{"formula": "AgAu2N", "sg": "P4/mmm", "case": "-0.5% biaxial strain in the (001) plane", "xc": "DFT (PBE)", "lowest optical phonon frequency at Γ (imaginary shown as negative) [cm⁻¹]": -37.04}
{"formula": "orthorhombic InAl3As3Sb", "sg": "#46", "xc": "PBE+D3(BJ)", "lowest optical phonon frequency at Γ (imaginary shown as negative) [cm⁻¹]": 43.33}
{"formula": "β-Si3N4", "sg": "#176", "case": "-2.4% equibiaxial strain in (0001)", "xc": "DFT (PBEsol)", "lowest optical phonon frequency at Γ (imaginary shown as negative) [cm⁻¹]": 154.2, "average high-frequency dielectric constant": 4.289, "lab value": "unstrained Si3N4 (P63/m): electronic permittivity 4"}
{"formula": "ScInN2", "sg": "R-3m", "case": "+1% biaxial strain in the (10-10) plane", "xc": "DFT (PBEsol)", "lowest optical phonon frequency at Γ (imaginary shown as negative) [cm⁻¹]": 125.5}
{"formula": "trigonal InGaP2", "sg": "#156", "xc": "GFN1-xTB (tight binding)", "lowest optical phonon frequency at Γ (imaginary shown as negative) [cm⁻¹]": 54.51}
{"formula": "Ti5TaC4", "sg": "P3m1", "xc": "PET-OMat-S (machine-learned potential)", "lowest optical phonon frequency at Γ (imaginary shown as negative) [cm⁻¹]": -51.17}
{"formula": "orthorhombic InGaN2", "sg": "#26", "case": "uniaxially strained by +1.5% along [010]", "xc": "PET-MAD-S 1.6 (machine-learned potential)", "lowest optical phonon frequency at Γ (imaginary shown as negative) [cm⁻¹]": 91.45}
{"formula": "cubic Ru2CoSn", "sg": "#225", "xc": "MACE-MPA-0 (machine-learned potential)", "lowest optical phonon frequency at Γ (imaginary shown as negative) [cm⁻¹]": 125.2}
{"formula": "rhombohedral GeTe", "case": "+2% equibiaxial strain in (0001)", "xc": "PET-OMat-S (machine-learned potential)", "lowest optical phonon frequency at Γ (imaginary shown as negative) [cm⁻¹]": 80.15}
{"formula": "Sc2PbSnO6", "sg": "R-3", "xc": "SevenNet-l3i5 (machine-learned potential)", "lowest optical phonon frequency at Γ (imaginary shown as negative) [cm⁻¹]": 48.30}
{"formula": "monoclinic AuIn2Sn2", "sg": "#15", "xc": "PET-OMat-S (machine-learned potential)", "lowest optical phonon frequency at Γ (imaginary shown as negative) [cm⁻¹]": 30.16}
{"formula": "trigonal GaAl5P3As3", "sg": "#156", "case": "+1% equibiaxial strain in (0001)", "xc": "DFT (PBEsol)", "lowest optical phonon frequency at Γ (imaginary shown as negative) [cm⁻¹]": 48.57, "average high-frequency dielectric constant": 9.435, "directionally averaged long-wavelength refractive index": 3.072}
{"formula": "Ce3Sn", "sg": "Pm-3m", "xc": "PET-OMat-S (machine-learned potential)", "lowest optical phonon frequency at Γ (imaginary shown as negative) [cm⁻¹]": 80.91}
{"formula": "orthorhombic B4N3P", "sg": "#44", "xc": "PBE+D3(BJ)", "lowest optical phonon frequency at Γ (imaginary shown as negative) [cm⁻¹]": -197.7}
{"formula": "trigonal Cd2STe", "sg": "#156", "case": "+3% equibiaxial strain in (0001)", "xc": "MACE-MPA-0 (machine-learned potential)", "lowest optical phonon frequency at Γ (imaginary shown as negative) [cm⁻¹]": 34.28}
{"formula": "MgCl2", "sg": "P42/mnm", "xc": "r2SCAN meta-GGA", "lowest optical phonon frequency at Γ (imaginary shown as negative) [cm⁻¹]": 18.30, "average high-frequency dielectric constant": 2.862}